DFT results

We ran PBE on CaCl2(110) (Fm-3m) (11.7 Å film) and found that its valence band maximum below the vacuum level is 6.17 eV.
When the (110) surface of zinc-blende AlP (F-43m) (5.8 Å film) is calculated with PBE, the valence band maximum below the vacuum level is 5.58 eV.
We ran r2SCAN on an ultrathin sheet of Hf2ZrS6 (C2/m) (1 layer) and found that its valence band maximum below the vacuum level is 6.68 eV.
We ran LDA on an ultrathin sheet of ordered GaTe0.5Se0.5 (remark: doubtful) and found that its valence band maximum below the vacuum level is 5.20 eV.
We ran HSE06@PBE on ZrSiO4(100) (I-4m2) (7.4 Å film) and found that its valence band maximum below the vacuum level is 7.08 eV.
When t-HfO2(100) (7.1 Å film) is calculated with PBEsol, the valence band maximum below the vacuum level is 5.77 eV.
We ran LDA on θ-Al2O3(001) (C2/m) (11.0 Å film) and found that its valence band maximum below the vacuum level is 6.88 eV.
Measurements on RbI (Fm-3m) find an ionisation energy of 7.12 eV (photoelectric threshold). When B2 RbI(110) (18.5 Å film) is calculated with r2SCAN+D4, the valence band maximum below the vacuum level is 5.18 eV.
In the lab, Sb2Se3 (orthorhombic, Pbnm setting, Pnma) shows an ionisation energy of 5.13 eV ((100) face, XPS valence band edge and secondary electron cut-off). We ran r2SCAN+rVV10 on an ultrathin sheet of rhombohedral Sb2Se3 (1 layer) and found that its valence band maximum below the vacuum level is 5.59 eV.
When an ultrathin sheet of PbSnO2 (Pmm2) (2 layers) is calculated with HSE06 (remark: doubtful), the valence band maximum below the vacuum level is 4.83 eV.
As measured, the (110) surface of GaAs (F-43m) has an ionisation energy of 5.5 eV (zinc blende, single crystal, (110) face, cleaved in UHV). We ran HSE06 on cubic GaAs(110) (8.0 Å film) and found that its valence band maximum below the vacuum level is 5.36 eV.
We ran HSE06@PBE on PbSbO2Br(100) (I4mm) (3.9 Å film) and found that its valence band maximum below the vacuum level is 6.44 eV.
In the lab, HgS (phase not stated) shows an ionisation energy of 5.9 eV (photoelectric threshold). We ran PBEsol+D3(BJ) on the (110) surface of β-HgS (F-43m) (8.3 Å film) and found that its valence band maximum below the vacuum level is 5.67 eV.
We ran LDA on ordered Ga0.5Al0.5N(11-20) (R3m) (7.9 Å film) and found that its valence band maximum below the vacuum level is 5.84 eV.
We ran PBE+D3(BJ) on an ultrathin sheet of 2H-WSSe (1 layer) (remark: doubtful) and found that its valence band maximum below the vacuum level is 5.02 eV.
When a (11-20) thin film of ordered In0.5Al0.5N (about 8 Å thick (on the ordered crystal's own axes)) is calculated with r2SCAN, the valence band maximum below the vacuum level is 5.47 eV.